Relaxed structures from a DFT study of Ir on Si's site in Si2CN4 (Aea2)

They can include metastable forms and reference structures, such as a clean host or a free molecule. Learned potentials proposed many of the starting structures, and made any amorphous part.

A periodic cell (C24IrN96Si47, charge +1), relaxed in r2SCAN with forces of up to 0.30 eV/Å left:
168
Lattice="0 -13.9259 0 0 0 -14.5487 10.9346 -6.963 -7.2743" pbc="T T T"
N 10.893 -8.339 -21.558
C 10.703 -7.168 -21.533
N 10.433 -19.892 -21.424
N 10.187 -16.952 -21.036
Si 7.652 -18.078 -19.378
Si 8.752 -9.785 -19.41
Si 10.391 -16.704 -19.324
N 8.415 -8.143 -19.231
C 8.2 -6.958 -19.171
N 7.993 -5.775 -19.064
N 10.754 -15.106 -19.006
C 10.932 -13.915 -19.048
N 7.523 -10.73 -18.66
N 10.27 -10.13 -18.666
N 8.869 -17.103 -18.633
Si 8.709 -16.743 -16.953
Si 7.689 -11.103 -16.986
Si 4.965 -9.772 -16.992
Si 10.421 -9.775 -16.981
Si 5.982 -4.136 -16.968
C 10.932 -20.882 -16.74
N 8.311 -15.125 -16.681
C 8.189 -13.926 -16.737
N 8.064 -12.728 -16.736
N 10.782 -8.151 -16.717
N 5.299 -8.148 -16.688
C 5.441 -6.949 -16.728
N 5.573 -5.753 -16.703
N 7.501 -17.729 -16.222
N 10.236 -17.092 -16.222
N 6.175 -10.742 -16.237
N 3.465 -10.193 -16.247
N 8.904 -10.137 -16.238
N 4.785 -3.136 -16.221
Si 6.011 -11.097 -14.561
Si 3.273 -9.798 -14.587
Si 8.745 -9.776 -14.561
Si 2.25 -4.175 -14.557
Si 7.663 -18.076 -14.547
Si 4.939 -16.728 -14.54
Si 10.395 -16.733 -14.545
Ir 0.363 -11.331 -14.547
N 2.795 -8.198 -14.358
C 2.759 -6.991 -14.385
N 2.723 -5.786 -14.362
N 5.284 -15.102 -14.253
N 10.77 -15.113 -14.274
C 5.465 -13.912 -14.306
N 5.636 -12.72 -14.299
N 8.363 -8.154 -14.297
C 8.201 -6.961 -14.308
N 8.038 -5.768 -14.257
N 6.151 -17.705 -13.798
N 8.875 -17.096 -13.806
N 2.099 -10.801 -13.8
N 7.521 -10.74 -13.809
N 4.779 -10.13 -13.815
N 10.257 -10.133 -13.808
N 0.711 -3.925 -13.797
N 3.423 -3.172 -13.793
Si 8.716 -16.732 -12.137
Si 2.197 -11.112 -12.1
Si 7.673 -11.096 -12.132
Si 4.928 -9.775 -12.134
Si 10.409 -9.769 -12.137
Si 0.558 -4.166 -12.095
Si 6.001 -4.142 -12.124
Si 3.279 -2.819 -12.116
C 10.916 -20.872 -11.873
N 2.912 -15.12 -11.851
N 8.319 -15.116 -11.856
C 2.715 -13.934 -11.868
C 8.181 -13.918 -11.89
N 8.043 -12.721 -11.858
N 5.277 -8.145 -11.882
N 10.781 -8.144 -11.862
C 5.453 -6.953 -11.893
N 2.505 -12.746 -11.833
N 5.625 -5.762 -11.845
N 0.174 -5.765 -11.744
N 7.521 -17.722 -11.378
N 10.245 -17.061 -11.388
N 0.678 -10.739 -11.374
N 6.153 -10.736 -11.387
N 3.421 -10.148 -11.372
N 8.893 -10.128 -11.384
N 2.068 -3.787 -11.369
N 4.793 -3.17 -11.372
Si 7.653 -18.106 -9.709
Si 4.947 -16.735 -9.697
Si 10.341 -16.679 -9.723
Si 0.52 -11.103 -9.688
Si 5.989 -11.099 -9.711
Si 3.258 -9.772 -9.697
Si 8.745 -9.802 -9.706
Si 2.221 -4.137 -9.689
C 5.478 -13.919 -9.466
C 10.918 -13.902 -9.455
C 2.747 -6.951 -9.459
N 8 -5.808 -9.452
N 5.334 -15.114 -9.434
N 10.582 -15.059 -9.384
N 0.145 -12.723 -9.433
N 5.627 -12.722 -9.436
N 8.464 -8.17 -9.377
N 2.884 -8.149 -9.447
C 8.224 -6.99 -9.45
N 2.609 -5.755 -9.413
N 7.505 -10.739 -8.962
N 10.247 -10.23 -8.958
N 4.775 -10.131 -8.957
N 0.7 -3.778 -8.956
N 6.156 -17.717 -8.944
N 8.887 -17.167 -8.935
N 2.037 -10.737 -8.948
N 3.433 -3.157 -8.95
Si 8.645 -16.719 -7.293
Si 2.192 -11.099 -7.271
Si 7.649 -11.105 -7.291
Si 10.419 -9.975 -7.285
Si 4.927 -9.777 -7.281
Si 5.984 -4.154 -7.269
Si 0.541 -4.14 -7.282
Si 3.272 -2.798 -7.276
N 8.175 -15.128 -7.077
C 8.114 -13.924 -7.08
N 2.897 -15.106 -6.993
C 2.734 -13.913 -7.029
N 2.57 -12.719 -7
N 8.047 -12.725 -7.026
N 5.306 -8.158 -7.006
C 0.002 -6.956 -7.037
C 5.45 -6.962 -7.032
N 0.167 -5.763 -7.012
N 5.595 -5.767 -6.994
N 7.509 -17.745 -6.515
N 0.678 -10.74 -6.519
N 6.15 -10.744 -6.535
N 8.901 -10.185 -6.533
N 3.414 -10.129 -6.528
N 2.057 -3.776 -6.535
N 4.788 -3.159 -6.527
Si 4.939 -16.725 -4.852
Si 6.006 -11.093 -4.858
Si 3.265 -9.771 -4.854
Si 2.221 -4.136 -4.864
Si 0.523 -11.102 -4.845
N 5.315 -15.103 -4.574
C 5.47 -13.908 -4.608
N 5.622 -12.712 -4.578
N 2.845 -8.163 -4.55
C 2.725 -6.962 -4.608
N 2.598 -5.763 -4.601
N 0.113 -12.711 -4.539
N 6.143 -17.698 -4.093
N 2.069 -10.79 -4.111
N 4.793 -10.114 -4.118
N 0.704 -3.768 -4.116
N 3.424 -3.155 -4.102
Si 0.578 -4.144 -2.452
Si 2.219 -11.108 -2.435
Si 3.279 -2.786 -2.432
N 2.923 -15.06 -2.213
N 0.316 -5.784 -2.182
C 2.624 -13.902 -2.118
N 2.288 -12.739 -1.95
N 0.731 -10.57 -1.729
N 2.059 -3.731 -1.666

A periodic cell (C12IrN48Si23, charge +1), relaxed in r2SCAN:
84
Lattice="10.9346 0 0 5.4673 -6.963 -7.2743 5.4673 6.963 -7.2743" pbc="T T T"
C 16.343 0.061 -14.289
N 19.29 -1.182 -11.977
C 19.147 0.014 -11.944
N 19.019 1.212 -11.867
N 13.728 -1.154 -11.788
C 13.651 0.048 -11.827
N 13.566 1.253 -11.807
Si 13.107 -4.175 -9.695
Si 7.724 -4.113 -9.723
Si 10.419 -2.781 -9.72
Si 15.829 -2.806 -9.684
Si 11.409 2.846 -9.686
Si 16.949 2.775 -9.707
Si 8.686 4.189 -9.68
Si 14.199 4.147 -9.633
N 10.828 -1.165 -9.469
C 10.909 0.037 -9.478
N 16.707 1.127 -9.467
C 16.419 -0.038 -9.411
N 10.988 1.239 -9.427
N 16.134 -1.204 -9.287
N 17.107 -3.784 -9.031
N 8.897 -3.101 -8.96
N 11.606 -3.767 -8.943
N 14.343 -3.244 -8.932
N 7.494 3.2 -8.93
N 12.93 3.192 -8.947
N 15.69 3.651 -8.925
N 10.216 3.856 -8.947
N 6.158 -6.225 -7.252
Si 11.423 -4.111 -7.263
Si 14.122 -2.812 -7.293
Si 8.765 -2.718 -7.298
Si 7.696 2.827 -7.263
Si 13.029 2.794 -7.273
Si 10.357 4.215 -7.262
Ir 5.97 -4.384 -7.176
Si 15.826 3.896 -7.249
C 13.54 -0.024 -7.061
C 5.657 6.608 -7.069
N 10.966 -5.7 -6.961
N 13.78 -1.204 -7.02
N 8.274 -1.146 -7.003
C 8.27 0.06 -7.041
N 13.282 1.147 -7.044
N 8.274 1.262 -7.016
N 10.781 5.824 -7.003
N 5.247 5.511 -6.842
N 12.951 -3.795 -6.518
N 7.614 -3.729 -6.467
N 10.254 -3.076 -6.51
N 15.641 -3.13 -6.494
N 6.144 2.994 -6.513
N 11.549 3.219 -6.512
N 14.315 3.642 -6.51
N 8.827 3.896 -6.514
Si 14.184 4.144 -4.87
Si 7.706 -4.094 -4.767
Si 13.119 -4.138 -4.839
Si 4.906 -2.79 -4.797
Si 10.409 -2.753 -4.816
Si 5.989 2.785 -4.812
Si 11.422 2.872 -4.831
Si 8.688 4.2 -4.826
N 5.342 -1.195 -4.581
C 10.934 0.055 -4.561
N 10.836 -1.148 -4.532
C 5.466 0.003 -4.532
N 11.035 1.256 -4.522
N 5.597 1.192 -4.419
N 6.131 -3.792 -4.11
N 11.599 -3.785 -4.098
N 3.388 -3.146 -4.081
N 8.885 -3.085 -4.05
N 7.503 3.176 -4.091
N 12.951 3.226 -4.101
N 4.769 3.796 -4.116
N 10.218 3.866 -4.094
C 2.771 0.049 -2.219
N 7.955 1.153 -2.163
N 2.734 1.254 -2.227
N 2.808 -1.155 -2.149
C 8.214 -0.021 -2.105
N 8.487 -1.191 -1.977

A periodic cell (C12IrN48Si23, charge -3), relaxed in r2SCAN with forces of up to 0.16 eV/Å left:
84
Lattice="10.9346 0 0 5.4673 -6.963 -7.2743 5.4673 6.963 -7.2743" pbc="T T T"
C 16.37 0.028 -14.323
C 11.088 -0.005 -14.188
N 18.93 1.182 -12.059
C 19.152 0.002 -11.972
N 13.664 -1.253 -11.917
N 19.344 -1.184 -11.833
C 13.647 -0.049 -11.808
N 13.628 1.144 -11.63
N 11.722 3.135 -11.235
Si 7.622 -4.209 -9.74
Si 13.127 -4.139 -9.722
Si 15.88 -2.886 -9.708
Si 10.358 -2.845 -9.71
Si 16.97 2.801 -9.725
Si 8.788 4.078 -9.723
Si 14.261 4.137 -9.67
Si 11.542 2.792 -9.621
N 10.631 -1.181 -9.518
N 16.261 -1.218 -9.497
C 16.413 -0.027 -9.522
N 16.565 1.177 -9.504
C 10.922 -0.015 -9.41
N 17.024 -3.958 -9.204
N 11.196 1.152 -9.247
N 14.276 -3.076 -9.054
N 11.607 -3.775 -8.969
N 8.862 -3.25 -8.959
N 7.562 3.097 -8.97
N 13.05 3.191 -8.881
N 10.282 3.748 -8.917
N 15.787 3.79 -8.949
N 13.061 -1.056 -7.523
Si 13.987 -2.529 -7.428
Si 11.471 -4.107 -7.284
Si 8.693 -2.942 -7.264
Si 7.682 2.738 -7.291
Si 10.387 4.148 -7.263
Si 15.97 4.19 -7.266
C 13.292 0.094 -7.222
Si 13.187 2.873 -7.215
C 8.182 -0.091 -7.068
N 11.139 -5.753 -7.025
N 8.28 -1.289 -7.049
N 8.095 1.117 -7.028
N 10.668 5.807 -7.017
Ir 5.626 -3.798 -6.881
N 13.519 1.238 -6.883
N 5.55 5.708 -6.938
N 5.734 -5.794 -6.839
N 12.972 -3.68 -6.57
N 15.366 -2.251 -6.554
N 6.157 3.055 -6.55
N 7.677 -3.988 -6.457
N 10.266 -3.148 -6.535
N 11.651 3.256 -6.513
N 8.875 3.739 -6.542
N 14.421 3.844 -6.535
Si 13.195 -4.103 -4.918
Si 5.032 -2.875 -4.94
Si 10.425 -2.811 -4.853
Si 5.987 2.72 -4.87
Si 8.691 4.113 -4.87
Si 14.246 4.15 -4.864
Si 7.704 -4.212 -4.789
Si 11.472 2.871 -4.836
C 10.922 0.03 -4.658
N 11.051 1.227 -4.681
N 10.779 -1.169 -4.591
N 5.586 1.118 -4.568
C 5.532 -0.095 -4.464
N 5.478 -1.283 -4.277
N 13.034 3.157 -4.172
N 10.224 3.845 -4.162
N 11.68 -3.761 -4.124
N 3.504 -3.269 -4.099
N 8.949 -3.198 -4.059
N 7.513 3.077 -4.14
N 4.807 3.747 -4.112
C 2.778 -0.071 -2.27
N 2.683 1.126 -2.338
N 2.887 -1.274 -2.165
C 8.239 0.009 -2.155
N 8.446 -1.179 -2.13
N 8.023 1.197 -2.12

A periodic cell (C12IrN48Si23, charge -2, atomic moments summing to 0.8 μB), relaxed in r2SCAN with forces of up to 0.13 eV/Å left:
84
Lattice="10.9346 0 0 5.4673 -6.963 -7.2743 5.4673 6.963 -7.2743" pbc="T T T"
C 16.333 0.099 -14.341
N 19.326 -1.153 -11.857
N 13.689 -1.119 -11.922
C 19.137 0.034 -11.928
N 18.938 1.222 -11.934
C 13.619 0.077 -11.772
N 13.549 1.263 -11.548
Si 7.623 -4.249 -9.797
Si 13.121 -4.072 -9.693
Si 15.88 -2.885 -9.734
Si 10.318 -2.82 -9.697
Si 11.447 2.849 -9.67
Si 16.915 2.769 -9.722
Si 8.686 4.127 -9.698
Si 14.229 4.206 -9.646
N 10.601 -1.155 -9.467
C 16.47 -0.084 -9.474
N 16.553 1.124 -9.521
N 16.398 -1.286 -9.375
C 10.866 0.022 -9.446
N 11.125 1.202 -9.37
N 16.943 -4.118 -9.334
N 8.815 -3.264 -8.951
N 14.338 -3.1 -8.973
N 7.495 3.108 -8.956
N 11.6 -3.708 -8.949
N 12.96 3.266 -8.938
N 15.723 3.732 -8.932
N 10.203 3.796 -8.941
N 6.752 -6.303 -7.48
Ir 5.955 -4.446 -7.288
Si 11.463 -4.045 -7.266
Si 8.681 -2.872 -7.264
Si 14.225 -2.708 -7.286
Si 7.665 2.773 -7.271
Si 13.105 2.91 -7.265
Si 15.919 4.106 -7.259
Si 10.338 4.224 -7.288
N 13.614 -1.111 -7.17
C 6.118 6.639 -7.221
N 8.293 -1.213 -7.13
C 8.225 -0.016 -7.083
C 13.542 0.087 -7.093
N 10.655 5.874 -7.082
N 11.084 -5.68 -6.997
N 8.176 1.192 -6.983
N 13.449 1.286 -6.967
N 5.475 5.642 -6.869
N 8.819 3.844 -6.551
N 14.362 3.844 -6.553
N 12.991 -3.709 -6.546
N 10.262 -3.061 -6.526
N 15.713 -2.879 -6.511
N 6.127 3.018 -6.523
N 11.591 3.311 -6.544
N 7.636 -3.8 -6.36
Si 13.133 -4.099 -4.882
Si 11.422 2.921 -4.871
Si 8.671 4.234 -4.879
Si 14.204 4.181 -4.883
Si 4.933 -2.767 -4.841
Si 10.401 -2.741 -4.834
Si 5.994 2.8 -4.824
Si 7.684 -4.1 -4.743
C 10.905 0.081 -4.664
N 10.985 1.279 -4.747
N 10.82 -1.122 -4.541
C 5.468 0.007 -4.418
N 5.697 1.19 -4.447
N 5.25 -1.171 -4.304
N 12.972 3.227 -4.189
N 10.201 3.927 -4.179
N 6.133 -3.753 -4.055
N 11.611 -3.763 -4.114
N 3.408 -3.18 -4.092
N 7.501 3.228 -4.101
N 4.759 3.779 -4.105
N 8.903 -3.073 -4.04
N 2.811 1.136 -2.609
C 2.787 -0.043 -2.364
N 2.792 -1.233 -2.132
C 8.242 0.068 -2.121
N 7.998 1.249 -2.144
N 8.483 -1.114 -2.04

A periodic cell (C12IrN48Si23, atomic moments summing to 0.8 μB), relaxed in r2SCAN with forces of up to 0.14 eV/Å left:
84
Lattice="10.9346 0 0 5.4673 -6.963 -7.2743 5.4673 6.963 -7.2743" pbc="T T T"
C 16.443 0.015 -14.335
N 13.382 1.228 -12.037
N 19.254 -1.191 -11.899
C 19.161 0.011 -11.924
C 13.656 0.058 -11.94
N 19.073 1.215 -11.894
N 13.92 -1.113 -11.799
Si 7.763 -4.163 -9.751
Si 13.153 -4.145 -9.729
Si 15.905 -2.855 -9.719
Si 10.444 -2.782 -9.734
Si 16.95 2.766 -9.712
Si 11.455 2.856 -9.7
Si 14.223 4.14 -9.695
Si 8.7 4.155 -9.673
N 10.837 -1.161 -9.495
C 10.956 0.037 -9.494
N 16.597 1.138 -9.466
N 16.264 -1.246 -9.35
C 16.432 -0.055 -9.442
N 11.077 1.235 -9.435
N 17.155 -3.854 -9.12
N 11.652 -3.751 -8.967
N 14.398 -3.235 -8.954
N 8.934 -3.145 -8.991
N 12.972 3.204 -8.959
N 15.724 3.714 -8.953
N 10.237 3.825 -8.952
N 7.519 3.136 -8.944
N 16.02 -6.057 -7.863
C 16.133 6.756 -7.377
Ir 5.843 -4.401 -7.263
Si 11.472 -4.127 -7.295
Si 8.764 -2.763 -7.325
Si 14.167 -2.792 -7.305
Si 7.703 2.832 -7.26
Si 13.114 2.821 -7.288
Si 15.877 4.033 -7.279
Si 10.409 4.177 -7.275
N 13.678 -1.195 -7.137
N 8.505 -1.112 -7.133
C 13.6 0.006 -7.113
C 8.33 0.071 -7.052
N 11.096 -5.751 -7.046
N 13.511 1.203 -7.039
N 10.865 5.778 -7.014
N 8.185 1.261 -6.91
N 5.339 5.645 -6.925
N 12.986 -3.784 -6.537
N 7.522 -3.612 -6.523
N 10.26 -3.162 -6.541
N 15.656 -3.032 -6.456
N 6.166 3.099 -6.532
N 11.603 3.166 -6.537
N 14.353 3.757 -6.547
N 8.872 3.887 -6.541
Si 7.652 -4.065 -4.886
Si 13.152 -4.136 -4.86
Si 10.416 -2.83 -4.857
Si 11.478 2.809 -4.854
Si 8.758 4.218 -4.856
Si 14.213 4.156 -4.883
Si 4.913 -2.74 -4.783
Si 6.028 2.843 -4.845
N 10.816 -1.212 -4.578
C 10.959 -0.014 -4.611
N 11.104 1.183 -4.587
C 5.461 0.05 -4.503
N 5.662 1.234 -4.518
N 5.256 -1.135 -4.416
N 13.024 3.153 -4.15
N 11.625 -3.826 -4.113
N 6.142 -3.738 -4.101
N 8.903 -3.182 -4.092
N 3.392 -3.138 -4.076
N 7.535 3.247 -4.115
N 4.803 3.827 -4.135
N 10.27 3.813 -4.132
N 7.951 1.163 -2.29
C 2.781 -0.004 -2.176
C 8.211 -0.01 -2.234
N 2.782 1.202 -2.201
N 2.784 -1.207 -2.081
N 8.464 -1.186 -2.123

A periodic cell (C24IrN96Si47, charge +2, atomic moments summing to 0.8 μB), relaxed in r2SCAN:
168
Lattice="0 -13.9259 0 0 0 -14.5487 10.9346 -6.963 -7.2743" pbc="T T T"
N 10.774 -8.326 -21.526
N 10.187 -17.019 -21.033
Si 7.667 -18.095 -19.388
Si 8.737 -9.814 -19.403
Si 10.395 -16.726 -19.317
N 8.362 -8.179 -19.217
C 8.216 -6.982 -19.192
N 10.819 -15.128 -19.106
N 8.089 -5.783 -19.126
N 7.516 -10.766 -18.657
N 10.264 -10.149 -18.667
N 8.875 -17.106 -18.637
Si 8.72 -16.75 -16.954
Si 7.679 -11.119 -16.98
Si 4.977 -9.757 -17.01
Si 10.417 -9.798 -16.982
Si 5.993 -4.135 -16.973
N 8.357 -15.128 -16.691
C 8.194 -13.935 -16.723
N 8.032 -12.741 -16.696
N 10.787 -8.172 -16.73
N 5.305 -8.14 -16.701
C 5.452 -6.942 -16.728
N 5.586 -5.747 -16.686
N 3.461 -10.15 -16.257
N 7.511 -17.73 -16.228
N 10.25 -17.109 -16.235
N 6.166 -10.735 -16.24
N 8.9 -10.151 -16.241
N 4.797 -3.131 -16.228
Si 7.67 -18.09 -14.555
Si 10.407 -16.746 -14.555
Ir 0.421 -11.302 -14.57
Si 6.009 -11.098 -14.567
Si 8.745 -9.788 -14.564
Si 3.317 -9.716 -14.608
Si 2.257 -4.114 -14.562
Si 4.961 -16.717 -14.546
C 2.789 -6.925 -14.378
N 2.711 -5.728 -14.363
N 5.349 -15.101 -14.265
N 10.79 -15.13 -14.281
C 5.47 -13.903 -14.311
N 5.581 -12.703 -14.293
N 8.364 -8.169 -14.289
N 2.868 -8.13 -14.347
C 8.204 -6.976 -14.314
N 8.042 -5.782 -14.277
N 6.155 -17.715 -13.809
N 8.886 -17.108 -13.819
N 7.519 -10.753 -13.814
N 2.064 -10.667 -13.813
N 4.78 -10.12 -13.815
N 10.259 -10.146 -13.813
N 0.722 -3.882 -13.796
N 3.432 -3.123 -13.797
Si 8.718 -16.744 -12.154
N 2.501 -12.752 -12.066
Si 2.208 -11.107 -12.112
Si 7.673 -11.115 -12.14
Si 4.941 -9.777 -12.129
Si 10.41 -9.782 -12.142
Si 0.564 -4.159 -12.101
Si 6.002 -4.15 -12.135
Si 3.293 -2.813 -12.111
C 2.724 -13.935 -11.954
C 8.187 -13.935 -11.891
N 8.039 -12.74 -11.864
N 5.282 -8.155 -11.852
N 10.777 -8.155 -11.861
C 5.448 -6.96 -11.89
C 10.925 -6.961 -11.867
N 5.606 -5.767 -11.867
N 2.921 -15.111 -11.814
N 8.336 -15.132 -11.848
C 0.03 -6.967 -11.842
N 0.183 -5.778 -11.802
N 7.526 -17.735 -11.392
N 10.254 -17.075 -11.404
N 0.68 -10.777 -11.388
N 6.155 -10.75 -11.395
N 3.424 -10.163 -11.378
N 8.896 -10.149 -11.388
N 2.073 -3.783 -11.375
N 4.804 -3.171 -11.374
Si 10.333 -16.668 -9.754
Si 7.656 -18.121 -9.726
Si 4.955 -16.743 -9.697
Si 0.528 -11.129 -9.688
Si 5.987 -11.111 -9.72
Si 3.26 -9.781 -9.697
Si 8.743 -9.815 -9.713
Si 2.225 -4.146 -9.694
C 5.477 -13.929 -9.467
N 5.615 -12.732 -9.452
N 2.874 -8.164 -9.451
C 2.739 -6.966 -9.473
C 8.228 -7.003 -9.464
N 7.984 -5.824 -9.47
C 0.006 -0.017 -9.475
N 5.341 -15.125 -9.42
N 10.619 -15.065 -9.387
N 0.163 -12.748 -9.445
N 8.494 -8.177 -9.381
N 2.6 -5.77 -9.441
N 6.17 -17.721 -8.952
N 8.901 -17.176 -8.951
N 2.046 -10.764 -8.961
N 7.5 -10.744 -8.966
N 10.243 -10.252 -8.954
N 4.777 -10.141 -8.965
N 0.701 -3.8 -8.961
N 3.438 -3.172 -8.956
N 10.474 -19.886 -7.379
Si 8.647 -16.738 -7.308
Si 2.203 -11.118 -7.279
Si 7.629 -11.122 -7.297
Si 10.393 -9.991 -7.28
Si 4.928 -9.785 -7.288
Si 0.544 -4.156 -7.283
Si 5.99 -4.17 -7.28
Si 3.279 -2.814 -7.281
C 10.665 -7.164 -7.191
N 8.278 -15.139 -7.053
C 8.133 -13.942 -7.086
N 7.988 -12.753 -7.063
N 2.909 -15.12 -7.002
C 2.748 -13.927 -7.033
N 2.588 -12.733 -6.999
N 5.318 -8.172 -7.01
C 0.012 -6.972 -7.039
C 5.464 -6.977 -7.04
N 0.17 -5.777 -7.008
N 5.615 -5.783 -7.005
N 7.517 -17.751 -6.524
N 0.684 -10.766 -6.531
N 6.139 -10.761 -6.535
N 8.889 -10.228 -6.525
N 3.411 -10.129 -6.543
N 2.062 -3.788 -6.54
N 4.796 -3.18 -6.534
Si 4.954 -16.743 -4.863
Si 0.532 -11.121 -4.859
Si 5.996 -11.116 -4.858
Si 3.272 -9.763 -4.873
Si 2.225 -4.139 -4.868
N 5.348 -15.126 -4.589
C 5.474 -13.928 -4.611
N 5.597 -12.729 -4.567
N 2.851 -8.16 -4.559
C 2.732 -6.959 -4.606
N 2.605 -5.761 -4.582
N 0.137 -12.726 -4.523
N 6.154 -17.729 -4.105
N 2.076 -10.786 -4.123
N 4.791 -10.119 -4.127
N 0.705 -3.78 -4.117
N 3.433 -3.155 -4.112
Si 2.267 -11.108 -2.462
Si 0.591 -4.141 -2.453
Si 3.299 -2.775 -2.447
N 2.953 -15.037 -2.232
C 0.032 -6.944 -2.174
N 0.376 -5.796 -2.16
C 2.662 -13.883 -2.119
N 2.338 -12.717 -1.933
N 0.744 -10.587 -1.757
N 2.061 -3.69 -1.671

A periodic cell (C12IrN48Si23, charge +3), relaxed in HSE06 with forces of up to 0.19 eV/Å left:
84
Lattice="10.9346 0 0 5.4673 -6.963 -7.2743 5.4673 6.963 -7.2743" pbc="T T T"
C 16.427 -0.005 -14.302
N 13.43 1.161 -12.089
N 19.241 -1.188 -11.874
C 13.661 -0.012 -11.942
C 19.144 0.009 -11.883
N 19.059 1.206 -11.851
N 13.869 -1.177 -11.781
Si 7.774 -4.18 -9.713
Si 13.133 -4.182 -9.702
Si 10.45 -2.777 -9.705
Si 15.816 -2.755 -9.726
Si 11.462 2.829 -9.671
Si 16.98 2.801 -9.702
Si 14.216 4.141 -9.675
Si 8.74 4.164 -9.669
N 10.742 -1.159 -9.384
C 10.942 0.022 -9.434
C 16.476 -0.021 -9.399
N 16.737 1.139 -9.435
N 11.142 1.201 -9.429
N 16.206 -1.194 -9.289
N 17.156 -3.681 -8.969
N 8.932 -3.189 -8.953
N 11.65 -3.751 -8.937
N 14.388 -3.249 -8.927
N 7.517 3.223 -8.923
N 12.967 3.225 -8.935
N 15.71 3.672 -8.93
N 10.251 3.807 -8.933
N 16.044 -5.889 -7.35
Si 11.473 -4.169 -7.274
Si 14.107 -2.766 -7.298
Si 8.808 -2.732 -7.309
Si 7.705 2.834 -7.258
Si 13.114 2.831 -7.266
Si 15.857 3.959 -7.261
Ir 5.905 -4.27 -7.25
Si 10.421 4.16 -7.248
C 16.191 6.816 -7.184
N 13.741 -1.173 -7.06
C 13.633 0.024 -7.078
N 13.524 1.209 -7.056
N 11.092 -5.776 -7.016
N 8.372 -1.164 -7.002
C 8.244 0.032 -7.041
N 8.113 1.214 -7.033
N 5.316 5.658 -7.026
N 10.824 5.77 -6.989
N 12.989 -3.79 -6.513
N 7.516 -3.688 -6.517
N 10.247 -3.199 -6.515
N 15.669 -3.062 -6.471
N 6.181 3.119 -6.499
N 11.615 3.159 -6.499
N 8.891 3.826 -6.514
N 14.356 3.759 -6.5
Si 7.694 -4.157 -4.796
Si 13.161 -4.146 -4.835
Si 10.424 -2.827 -4.838
Si 6.01 2.829 -4.814
Si 11.471 2.79 -4.827
Si 8.742 4.154 -4.841
Si 14.2 4.161 -4.833
Si 4.945 -2.764 -4.741
N 5.386 -1.172 -4.55
N 10.786 -1.198 -4.61
C 5.481 0.028 -4.563
C 10.937 -0.01 -4.584
N 5.579 1.216 -4.528
N 11.086 1.18 -4.496
N 6.157 -3.8 -4.101
N 11.64 -3.802 -4.094
N 8.908 -3.199 -4.078
N 3.419 -3.136 -4.074
N 13.011 3.136 -4.084
N 7.529 3.183 -4.089
N 4.8 3.832 -4.101
N 10.267 3.804 -4.093
N 2.936 -1.14 -2.155
C 8.243 -0.017 -2.184
N 7.949 1.143 -2.192
N 8.556 -1.174 -2.114
C 2.667 0.013 -2.075
N 2.372 1.185 -1.922

A periodic cell (C12IrN48Si23, charge +2, net moment 1 μB), relaxed in HSE06 with forces of up to 0.18 eV/Å left:
84
Lattice="10.9346 0 0 5.4673 -6.963 -7.2743 5.4673 6.963 -7.2743" pbc="T T T"
C 16.411 0.009 -14.31
N 13.47 1.173 -12.039
N 19.261 -1.187 -11.899
C 13.652 -0.01 -11.93
C 19.15 0.009 -11.902
N 19.05 1.204 -11.866
N 13.813 -1.189 -11.798
Si 7.75 -4.157 -9.717
Si 13.138 -4.189 -9.708
Si 10.453 -2.786 -9.721
Si 15.812 -2.739 -9.732
Si 11.461 2.826 -9.685
Si 16.986 2.809 -9.716
Si 14.22 4.13 -9.689
Si 8.746 4.186 -9.685
C 10.937 0.02 -9.455
N 16.773 1.151 -9.455
N 10.775 -1.166 -9.419
C 16.448 0.006 -9.431
N 11.097 1.207 -9.436
N 16.119 -1.149 -9.343
N 11.648 -3.763 -8.952
N 17.152 -3.643 -8.985
N 8.936 -3.182 -8.973
N 12.975 3.2 -8.952
N 14.38 -3.247 -8.937
N 7.521 3.25 -8.935
N 15.713 3.674 -8.946
N 10.257 3.819 -8.949
N 16.008 -5.925 -7.301
Ir 5.891 -4.306 -7.255
Si 11.459 -4.153 -7.284
Si 14.108 -2.779 -7.308
Si 8.792 -2.745 -7.325
Si 7.721 2.833 -7.278
Si 13.114 2.822 -7.28
Si 15.87 3.952 -7.276
Si 10.426 4.17 -7.266
C 16.185 6.787 -7.165
N 13.734 -1.183 -7.053
C 8.253 0.031 -7.079
C 13.62 0.012 -7.074
N 8.176 1.221 -7.07
N 11.049 -5.76 -7.026
N 8.329 -1.169 -7.044
N 13.503 1.198 -7.048
N 5.343 5.628 -7.009
N 10.832 5.78 -6.993
N 12.979 -3.798 -6.526
N 7.531 -3.716 -6.539
N 10.25 -3.165 -6.527
N 15.658 -3.074 -6.484
N 6.188 3.088 -6.518
N 11.618 3.172 -6.509
N 14.362 3.74 -6.515
N 8.9 3.832 -6.522
Si 7.691 -4.148 -4.822
Si 13.159 -4.143 -4.848
Si 4.95 -2.771 -4.765
Si 10.424 -2.809 -4.848
Si 6.017 2.81 -4.829
Si 11.472 2.807 -4.837
Si 8.736 4.156 -4.847
Si 14.211 4.156 -4.849
N 5.396 -1.178 -4.565
N 10.785 -1.182 -4.597
C 5.483 0.02 -4.566
C 10.929 0.008 -4.59
N 5.571 1.21 -4.515
N 11.072 1.199 -4.524
N 6.158 -3.803 -4.111
N 11.642 -3.786 -4.109
N 8.904 -3.186 -4.098
N 3.422 -3.138 -4.089
N 13.011 3.149 -4.099
N 7.538 3.161 -4.103
N 4.808 3.821 -4.12
N 10.266 3.817 -4.107
N 2.96 -1.114 -2.197
C 8.234 -0.028 -2.181
N 7.963 1.137 -2.191
N 8.52 -1.192 -2.11
C 2.672 0.035 -2.102
N 2.353 1.198 -1.941
